ordered Mg0.5Zn0.5O (R-3m), (11-20) surface plane, 9.1 Å film by PBE+D3(BJ) (remark: doubtful: it includes the strain energy of another functional's geometry) → surface energy σ 2.15 J m-2
rhombohedral BiFeO3 (R3c) by LDA → maximum atom-resolved spin moment 3.860 μ_B [lab value: ordered moment 3.9 μB (for Fe, give or take 0.2, including the spin that spreads onto neighbouring oxygen, at 5 K, by inelastic neutron scattering, on a single crystal)]
WPtNi (Imm2), (100) surface, 4.1 Å film by PBEsol → surface energy σ 2.91 J m-2
AlBN2 (P3m1), (11-20) surface plane, 8.6 Å film by HSE06 → theoretical bandgap energy 3.80 eV
MoSSe3Te2W2, two-dimensional crystal by SevenNet-0 (machine-learned potential) → E_mix (reference: W2MoS3Se3 and W2MoTe3Se3 sheets of the same type) 0.749 meV per atom
W2Nb2AsP3 (Fmm2), neutral W vacancy, 24-atom cell by PBE → electronic density of states near the Fermi level (within about 0.4 eV) 0.331 states/eV per atom
Br9Cs2RbSn3 (P-3m1) by PBE → mh* (harmonic average over directions) 0.066 m₀
Cs2Pd3S4 (Fmmm) by PBEsol → Voigt–Reuss–Hill shear modulus 9.79 GPa, Hill-averaged Young's modulus 25.75 GPa, highest Gamma-point phonon wavenumber of the calculated cell 359.2 cm^-1, Poisson's ratio from the Hill-averaged bulk and shear moduli 0.316, longitudinal sound velocity vl (polycrystalline) 2.675 km s⁻¹, polycrystalline transverse sound velocity 1.389 km s⁻¹
Ge2Si4Ta3, thin (001)-oriented layer, about 13 Å thick ({0001} on the underlying hexagonal axes), with Sn for the outermost Si by PBEsol → electronic density of states near the Fermi level (within about 0.2 eV) 0.629 states/eV per atom
orthorhombic GeS (Pnma), two-dimensional crystal, 3 layers by rev-vdW-DF2 (remark: doubtful) → mh* (harmonic average over directions) 1.931 m₀
Al3InN6Sc2 (C2/m) by PBEsol (remark: doubtful) → mh* (harmonic average over directions) 0.607 m₀
CoMnPd2 (Pmmm) by PBE → a 2.776 Å, unit-cell parameter b 3.718 Å, unit cell dimension c 5.479 Å, crystal density 9.594 g/cm³, ⟨dNN⟩ 2.685 Å, minimum distance between any two atoms 2.675 Å